First-principles data

Within PBEsol, BaH5RhSr (Imm2) (+1.2% uniaxial strain along [100]) is found to have a theoretical direct band gap of 0.715 eV. Kr (Fm-3m) was studied in DD-RSH-CAM, where its theoretical direct band gap equals 12.56 eV. In experiments on Kr (solid, Fm-3m), the band gap is 11.6 eV (single crystal). Within HSE06, NNbO2Sr (P4mm) is found to have a theoretical direct band gap of 3.516 eV and a structural energy difference relative to the Ima2 form of 16.96 meV per atom. In experiments on NNbO2Sr (perovskite, I4/mcm), the band gap is 1.8 eV (powder, UV-vis diffuse reflectance spectroscopy). Within HSE06, Rb2ZrI3Br3 (R-3m) is found to have a theoretical direct band gap of 2.986 eV. S (P3221) (+1.5% biaxial strain in the (11-20) plane) was studied in GW (G0W0 from r2SCAN), where its theoretical direct band gap equals 4.073 eV. Within HSE06, Ca2GeP2 (Cmc21) is found to have a theoretical direct band gap of 1.152 eV. C8H8N18O8 (P-1) (-1% biaxial strain in the (001) plane) was studied in PBE0, where its theoretical direct band gap equals 3.730 eV. Within HSE06+D3, C2N4O4Te3 (C2/c) is found to have a theoretical direct band gap of 1.345 eV. Within HSE06, inverse perovskite Ca3OSn (+1.5% biaxial strain in the (110) plane, other dimensions held) is found to have a theoretical direct band gap of 0.450 eV, a strain energy of 4.156 meV per atom and an average of the two in-plane principal stresses (tension taken as positive) of 2.140 GPa. Within TASK, pyrite-type GeN2 (-3% uniaxial strain along [111]) is found to have a theoretical direct band gap of 4.296 eV. Within HSEsol+SOC, Cu5O4PTe (P4/nmm) is found to have a theoretical direct band gap of 1.956 eV and a hole effective mass mh* harmonically averaged over directions of 0.617 m₀. Within GW (G0W0 from r2SCAN), HgI (I4/mmm) (-3% biaxial strain in the (001) plane) is found to have a theoretical direct band gap of 2.982 eV. Cs2F6NaSb (Fm-3m) was studied in PBE0, where its theoretical direct band gap equals 6.382 eV and its median optical transition energy equals 13.65 eV. In2Al4PSb5 (P3m1) (on the lattice of In2Ga4PSb5) was studied in HSE06, where its theoretical direct band gap equals 0.281 eV and its median optical transition energy equals 4.048 eV. Mo2Se3Te5W2 (Cm) (at 2 GPa) was studied in evGW0@r2SCAN, where its theoretical direct band gap equals 1.415 eV. Within HSE06, Ba2CuLiO4 (P4/mmm) is found to have a theoretical direct band gap of 2.348 eV. Within HSE06+D3, Br2C6N4S2 (P21/c) (at 6 GPa) is found to have a theoretical direct band gap of 1.642 eV. C4H8N2O2Se (P-1) (+1% biaxial strain in the (010) plane, other dimensions held) was studied in r2SCAN+D3(BJ), where its theoretical direct band gap equals 2.697 eV. Within r2SCAN+D4, C14H8S2 (P21/c) (on the lattice of C14H8Se2) is found to have a theoretical direct band gap of 2.872 eV. In the lab, unstrained C14H8S2 (P21/c) shows an optical gap of 3.25 eV (powder, absorption edge in diffuse reflectance). Within GW (G0W0 from PBE), CO2 phase I (at 6 GPa) is found to have a theoretical direct band gap of 10.68 eV. Within PBEsol, Ag2MgS4Si (Pmn21) is found to have a theoretical direct band gap of 1.612 eV. Within mBJ, Ge5N8Si (Pm) (+3.6% shear strain between [001] and [010]) is found to have a theoretical direct band gap of 3.797 eV. HfO4Zr (Cmmm) (+1.5% shear strain between [100] and [001]) was studied in SCAN0, where its theoretical direct band gap equals 6.417 eV. La2AgAs2O (C2/m) (+1.6% uniaxial strain along [001]) was studied in HSE06, where its theoretical direct band gap equals 0.515 eV, its strain energy equals 1.119 meV per atom and its uniaxial stress (tension positive) equals 0.943 GPa. Within TASK, NiO3Sr (P63mc) (-2.25% biaxial strain in the (11-20) plane) is found to have a theoretical direct band gap of 1.933 eV. Pb2Zr3O8 (C2/m) (+1.5% biaxial strain in the (010) plane) was studied in HSE06, where its theoretical direct band gap equals 4.725 eV, its strain energy equals 1.986 meV per atom and its average of the two in-plane principal stresses (tension taken as positive) equals 1.575 GPa. CdMg7S6Se2 (P3m1) (+1% biaxial strain in the (0001) plane) was studied in HSE06, where its theoretical direct band gap equals 3.425 eV, its hole effective mass mh* harmonically averaged over directions equals 0.698 m₀, its strain energy equals 1.453 meV per atom and its average of the two in-plane principal stresses (tension taken as positive) equals 1.014 GPa. SSeSnZn (P63mc) was studied in LDA, where its theoretical direct band gap equals 0.998 eV. CdPbSe2 (P3m1) was studied in LDA, where its theoretical direct band gap equals 0.830 eV. InSc2Al4N7 (R3m) (-2% biaxial strain in the (0001) plane) was studied in HSE06, where its theoretical direct band gap equals 2.585 eV. Br5Cs2Li2Na (P1) (-3% uniaxial strain along [100]) was studied in r²SCAN, where its theoretical direct band gap equals 5.015 eV. Within rSCAN, Al6NP4As (P3m1) is found to have a theoretical direct band gap of 0.691 eV.